Computed values

PBE+D3(BJ) gives TiVCl6 (space group P-31m) (-1.6% uniaxial strain along [0001]) a lattice constant a of 6.153 Å, a lattice constant c of 5.659 Å, a density of 2.787 g/cm³, a mean distance to the nearest neighbour of 2.374 Å, a shortest distance from Ti to its first shell of neighbours of 2.373 Å and a longest distance from Ti to its first shell of neighbours of 2.373 Å. r2SCAN gives orthorhombic NbBi2O6 (space group Pbca) a lattice constant a of 5.398 Å, a lattice constant b of 5.433 Å, a lattice constant c of 16.77 Å, a density of 8.198 g/cm³, a mean distance to the nearest neighbour of 2.083 Å and a shortest distance from Bi to its first shell of neighbours of 2.218 Å. In the lab, NbBi2O6 (Pbca) shows a = 5.426, b = 16.656, c = 5.428 Å (295 K, diffraction, on the paper's own axes).